Simulation summary

crystal & space group & system & theory & remark & result & experimental value \\
\hline
cubic silver tetracyanoborate & No. 215 & at a pressure of 3 GPa & GGA-PBEsol & - & mean atomic volume 17.3 Å3/atom & - \\
tetragonal Ru$_{12}$Al$_{2}$In & No. 87 & - & PET-OMat-S (machine-learned potential) & - & E$_{f}$ 0.02 eV/atom & - \\
Ru2Al3 & I4/mmm & -1.5% biaxial strain in the (001) plane, other dimensions held & r²SCAN & - & density of electronic states g(E) within roughly 0.2 eV on either side of the Fermi level 0.238 states/eV per atom; strain energy per atom 9.854 meV atom⁻¹; half-trace of the in-plane stress tensor (compression negative) -7.834 GPa & - \\
Xe & Fm-3m & started as fcc & HSE06+D3 & - & mean atomic volume 72.4 Å3/atom & - \\
orthorhombic Fe$_{4}$CoNi$_{2}$ & No. 42 & (001) biaxial strain, ε$_{∥}$ = +3%, ε$_{⊥}$ = 0 & GGA-PBEsol & - & density of electronic states g(E) within roughly 0.2 eV on either side of the Fermi level 0.884 states/eV per atom; spin polarization near E$_{F}$ -42.52 %; largest atomic spin magnetic moment 2.708 μB; strain energy per atom 25.91 meV atom⁻¹; half-trace of the in-plane stress tensor (compression negative) 12.07 GPa & - \\
monoclinic bismuth sulfide & No. 11 & - & r²SCAN+D4 & - & absorption edge at α = 10 μm⁻¹ 2.153 eV; power reflection coefficient at 589 nm 39.69 %; index of refraction n for 589 nm light 4.367; k at 589 nm 0.398; index of refraction n for 193 nm light 0.981; k at 193 nm 1.497 & - \\
Ta4Ru3 & P6/mmm & - & HSE06 & - & density of electronic states g(E) within roughly 0.2 eV on either side of the Fermi level 0.702 states/eV per atom & - \\
Pb2STe & C2/m & - & r²SCAN-L & doubtful: it includes the strain energy of another functional's geometry & ΔE vs. C2/m order -15.58 meV atom⁻¹ & - \\
tetragonal Ni$_{3}$Au$_{4}$ & No. 139 & ferromagnetic & mBEEF & doubtful: it includes the strain energy of another functional's geometry & E$_{f}$ 0.05 eV/atom & - \\
U3Si & I4/mmm & started as C2/m & PET-OMat-S (machine-learned potential) & - & mean atomic volume 19.1 Å3/atom & U3Si (Pm-3m): volume 20.52 Å³/atom (diffraction) \\
monoclinic C$_{3}$HClO$_{3}$ & No. 14 & - & r²SCAN+D3(BJ) & - & calculated energy gap 4.77 eV & - \\
tetragonal CsRb$_{2}$RhO$_{4}$ & No. 119 & - & mBEEF & - & largest atomic spin magnetic moment 0.927 μB & - \\
ZnSe & R3m & - & MS2 & - & mean atomic volume 22.5 Å3/atom & ZnSe (F-43m): volume 22.55 Å³/atom (diffraction) \\
monoclinic BiAs$_{2}$InSe$_{2}$Te$_{4}$ & No. 6 & - & HSE06 & - & calculated minimum vertical band gap 0.603 eV & - \\
hexagonal Ti$_{2}$GaN & No. 194 & uniaxially strained by +0.75% along [0001] & HSE06 & - & density of electronic states g(E) within roughly 0.2 eV on either side of the Fermi level 0.307 states/eV per atom; strain energy per atom 0.449 meV atom⁻¹; uniaxial stress (tension positive) 1.881 GPa & - \\
Cs2AgCuBr6 & I4/mmm & +3% biaxial strain in the (001) plane & r²SCAN & - & calculated energy gap 0.18 eV & - \\